Computed values

Tm2SnTe [R-3m], temperature: 300 / r2SCAN+rVV10 (remark: without scattering by electrons; metallic, and in good metals electrons carry most of the heat; the lattice part leaves out scattering by electrons, so may be too high) / lattice thermal conductivity in its best direction at 300 K by the Boltzmann equation in r2SCAN 9.67 W/(m K) / mean lattice thermal conductivity with one isotope of each element at 300 K by the Boltzmann equation in r2SCAN 9.73 W/(m K) / lattice thermal conductivity along a at 300 K by the Boltzmann equation in r2SCAN 9.67 W/(m K) / lattice thermal conductivity along b at 300 K by the Boltzmann equation in r2SCAN 9.67 W/(m K) / lattice thermal conductivity along c at 300 K by the Boltzmann equation in r2SCAN 9.45 W/(m K)
ErZn$_{2}$ [Imma] / r²SCAN / ratio of the second-greatest to the greatest of the three principal plasma energies 0.83 / share of sunlight that a flat surface absorbs 37 % / transmittance of daylight through a film 200 nm thick 0.00 % / plasmonic quality −ε1/ε2 at 555 nm 0.53 / reflectance at 555 nm 55 % / contrast of the reflectance between polarisations at 555 nm 21 points
AlGe$_{5}$LuMn$_{6}$(20$\bar{2}$1) [P6mm] / r²SCAN / surface energy 1.47 J/m2
gadolinium aluminate perovskite [Pnma] / derived from displacements and Berry phases for the dielectric response (r2SCAN) / mean frequency of the polar vibrations 230 cm⁻¹
B$_{6}$GaO$_{18}$Sr$_{6}$Y [R$\bar{3}$] / r²SCAN / bulk modulus 91 GPa
thorium diselenide [Pnma] / r2SCAN+rVV10 / net moment 0.00 μB/atom
orthorhombic samarium chromite / r2SCAN+U / shear modulus 102 GPa / Young's modulus 261 GPa
B$_{2}$S$_{4}$Sr(111) [P2$_{1}$/c] / r²SCAN / surface energy 0.35 J/m2
Zn2GeSiP4 [I-4] / TASK / calculated excess of the least direct gap over the band gap in TASK 0.45 eV
CrPSe$_{3}$ [C2/m] / r2SCAN+rVV10 (remark: the magnetic order is undecided) / largest atomic moment 2.87 μB / magnetisation 0.32 T; vs experiment: ordered moment 3.2 μB (for Cr, 25 K, neutron powder diffraction)
MnU [Fd$\bar{3}$m] / r2SCAN, quasi-harmonic to first order / mean linear thermal expansion at 300 K by r2SCAN 14.48 10⁻⁶/K / mean linear thermal expansion from 300 to 1000 K by r2SCAN 15.5 10⁻⁶/K / mean Grüneisen parameter at 300 K by r2SCAN 1.64 / thermal pressure coefficient at 300 K by r2SCAN 3.99 MPa/K
Be$_{2}$MgSe$_{3}$ [Cc] / HSE / lattice thermal conductivity along a at 300 K by the Boltzmann equation in HSE06 20.34 W/(m K) / lattice thermal conductivity along b at 300 K by the Boltzmann equation in HSE06 19.40 W/(m K) / lattice thermal conductivity along c at 300 K by the Boltzmann equation in HSE06 19.44 W/(m K) / free path beyond which half of the heat is carried at 300 K by the Boltzmann equation in HSE06 163.1 nm / mean lattice thermal conductivity with one isotope of each element at 300 K by the Boltzmann equation in HSE06 21.90 W/(m K) / share of the heat-carrying phonons' scattering that is by four-phonon collisions at 300 K by the Boltzmann equation in HSE06 6.6 %